Simulation summary

| crystal | space group | case | method | remark | result | measured |
|---|---|---|---|---|---|---|
| YbAl2Si2 | P-3m1 | (11-20) surface, 8.3 Å film | HSE06 | doubtful | theoretical smallest direct gap 1.060 eV | - |
| In3GaPSb3 | R3m | (11-20) surface, 11.1 Å film | r2SCAN | - | theoretical smallest direct gap 0.898 eV | - |
| RbHS | R3m | (11-20) surface, 12.9 Å film | MVS | - | theoretical smallest direct gap 4.050 eV | - |
| Ga2Se3 | C2/m | sheet, 2 layers | HSE06+D3(BJ) | - | theoretical smallest direct gap 2.128 eV; hole mass (harmonic mean over directions) 0.368 m_e | bulk Ga2Se3 (α, sphalerite, F-43m): smallest direct gap 2.1 eV |
| C3NH5Br | P-1 | sheet, 1 layer | r2SCAN | - | theoretical smallest direct gap 4.175 eV | - |
| Ba₂BiNbO₆ | C2/m | (010) surface plane, 6.0 Å thick layer | HSE06 | - | theoretical smallest direct gap 4.334 eV | Ba2BiNbO6 (double perovskite, R-3): smallest direct gap 3.24 eV (film, UV-vis transmission and reflection) |
| Na₂AgCl₃ | Immm | (100) surface plane, 7.9 Å thick layer | HSEsol | - | theoretical smallest direct gap 3.842 eV | - |
| NaCd₂InS₄ | I4̄2m | (100) surface plane, 9.0 Å thick layer | PBEsol | - | theoretical smallest direct gap 1.494 eV | - |
| Pb₆STe₅ | P3̄m1 | (101̄0) surface plane, 7.8 Å thick layer | optPBE-vdW | - | theoretical smallest direct gap 0.582 eV | - |
| GeSiC2 | Ama2 | (100) surface, 7.9 Å film | HSE06 | - | theoretical smallest direct gap 0.401 eV | - |
| GeO₂ | C2/m | (001) surface plane, 15.1 Å thick layer | HSE06 | - | theoretical smallest direct gap 4.603 eV | bulk GeO2 (rutile, P42/mnm): band gap 4.68 eV (10 K, optical absorption) |
| In₂Ga₂N₃As | P3m1 | (112̄0) surface plane, 5.3 Å thick layer | HSE06 | - | theoretical smallest direct gap 1.348 eV | - |